Calculated properties

* NiCr2O4 (space group Fd-3m): AM05 magnetic moment per atom 0.14 μ_B/atom [measured: saturation moment per atom 0.043 μB (spinel)]
* Mo10K3O30 (space group C2/m, monoclinic): r²SCANh magnetic moment per atom 0.02 μ_B/atom
* L12 CrPt3 (space group Pm-3m): DFT-LDA magnetic moment per atom 0.65 μ_B/atom [measured: net moment 0.63 μB/atom (from the magnetisation, on an annealed alloy)]
* Cu2O(SO4) (space group C2/m): LAK magnetic moment per atom 0.12 μ_B/atom [measured: CuS0.5O2.5 (alloy, C2/m): saturation moment per atom 0.0575 μB (along b, 1.5 K, neutron diffraction)]
* VOCl (space group Pmmn, orthorhombic): r²SCAN0 (remark: in its own antiferromagnetic order) magnetic moment per atom 0.00 μ_B/atom
* RuO2 (space group P42/mnm): MS2 magnetic moment per atom 0.00 μ_B/atom
* CrSc3O6 (space group R-3, rhombohedral): AM05 magnetic moment per atom 0.30 μ_B/atom
* B2 IrY (space group Pm-3m, cubic): GGA-PBE magnetic moment per atom 0.00 μ_B/atom